DFT results

According to DFT (PBE), γ-Ni31Si12 has an elastic constant C33 of 295 GPa, an elastic constant C44 of 59.8 GPa and an elastic constant C66 of 68.8 GPa.

At the r2SCAN+D3 level, hexaindium heptasulfide (In6S7) (P21/m, No. 11) shows a lattice parameter a of 9.103 angstrom, a cell length b of 3.884 angstrom, a length of lattice vector c of 17.193 angstrom and a crystallographic angle β of 101.80 °. Experiment gives it a = 9.09, b = 3.887 Å (crystal structure determination, on the paper's own axes).

According to BEEF-vdW, Sc2Al (P63/mmc) has a m_spin(Sc) of 0.10 μB.

According to AM05, orthorhombic dinickel silicide has a bulk modulus K of 224 GPa. As measured, it has a bulk modulus of 147 GPa (Pbnm, third-order Birch-Murnaghan fit to 75 GPa, X-ray diffraction).

At the optB88-vdW level, MgIn2S4 (Imma) shows a V/N of 22.6 Å^3/atom. In experiments on MgIn2S4 (Fd-3m), the volume is 21.80 Å³/atom (diffraction).

According to G0W0@r2SCAN, scheelite-type PbWO4 (I41/a) (on the r2SCAN structure) has a calculated direct gap E_g^dir of 5.25 eV. As measured, PbWO4 (I41/a) has a band gap of 3.9 eV (scheelite).

According to PBE0, defect chalcopyrite mercury indium selenide has a calculated E_gap of 2.09 eV. When it is measured, the band gap is 1.58 eV (experimental column of Table 2).

According to DFT (LDA), α-dibismuth trimolybdenum dodecaoxide has a V/N of 13.2 Å^3/atom. In experiments on it, the volume is 14.13 Å³/atom (296 K, diffraction).

According to r2SCAN0, CdI2-type titanium dichloride (P-3m1, No. 164) has a calculated direct gap E_g^dir of 4.23 eV.

According to DFT (PBE), lithium metagermanate (Li2GeO3) (Cmc21, No. 36) (remark: the highest of several in any direction) has a longitudinal optical phonon frequency at the Γ point of 853 1/cm.

At the DD-r2SCANH level, Li2SO4·H2O (P21, No. 4) (based on the r2SCAN crystal structure) shows a calculated E_gap of 10.74 eV.

According to r2SCANh, alabandite (manganese(II) sulfide) (based on the r2SCAN crystal structure) has a calculated E_gap of 2.71 eV.